Simulation summary

compound; space group; system; functional; remark; result; lab value
wurtzite aluminium phosphide; P63mc; 1.5 GPa; GW (G0W0@LDA); -; calculated Eg (direct) 3.301 eV; AlP (F-43m) at ambient pressure: smallest direct gap 3.6 eV (298 K)
ordered Hf0.5Ti0.5B; Pmn21; -; GGA-PBEsol; -; "a-axis lattice constant 3.123 angstrom; unit-cell parameter b 6.268 angstrom; unit cell dimension c 4.730 angstrom; ρ_calc 8.896 g/cm³; average distance from each atom to its closest neighbor 2.121 angstrom"; -
LiPdGa2; Fm-3m; at 10 GPa; GGA-PBEsol; without LO-TO splitting; ω_max(Γ) 406 cm^-1; -
hexagonal palladium silicide; -; -; WC; -; atomic volume 14 Å³/atom; volume 13.94 Å³/atom (diffraction)
nickel diantimonide; Pnnm; -; GGA-PBEsol; -; electronic density of states near the Fermi level (within about 0.4 eV) 0.438 states/eV per atom; -
GeScSbSe2Te2; I-4m2; uniaxial strain ∥ [001]: +2.4%, transverse dimensions constant; SevenNet-0 (machine-learned potential); -; "E(ε) − E(0) 3.926 meV atom⁻¹; axial stress under uniaxial loading (tensile positive) 1.744 GPa"; -
VLuCaO4; Aem2; -; PBE+U; -; "a-axis lattice constant 5.611 angstrom; unit-cell parameter b 5.379 angstrom; unit cell dimension c 11.54 angstrom"; -
WMoO6; P21; -; r²SCAN; -; directionally averaged hole effective mass (harmonic mean) 1.650 m_0; -
Ni9PtPdMn; P4mm; -; GGA-PBE; -; magnetic moment 0.8 μ_B/atom; -
LiSrLaHf3O9; P3m1; -; SevenNet-0 (machine-learned potential); without LO-TO splitting; ω_max(Γ) 848 cm^-1; -
CsW3Cl9; P-3; -0.8% biaxial strain in the (0001) plane; GGA-PBEsol; -; atomic volume 26 Å³/atom; -
SnTiBa2O6; Fm-3m; (110) plane strained biaxially by +0.75%; rigid-ion Morse (force field); -; "E(ε) − E(0) 1.509 meV atom⁻¹; mean in-plane stress (negative in compression) 2.378 GPa"; -
Ga5InN3Sb3; Cm; -; GGA-PBEsol; -; mean N-site bond distance (CN = 4) 1.986 angstrom; -
PbCdO2; -; sheet, +1% in-plane biaxial strain; rev-vdW-DF2; -; E_vac − E_CBM 2.7 eV; -
ordered PbS0.5Se0.5; P3m1; -; GGA-PBEsol; -; "a-axis lattice constant 4.140 angstrom; unit cell dimension c 7.396 angstrom; ρ_calc 7.946 g/cm³; average distance from each atom to its closest neighbor 2.974 angstrom"; -
Zr4GeSb7; Pm; -; GGA-PBEsol; -; enthalpy of formation -0.6 eV atom⁻¹; -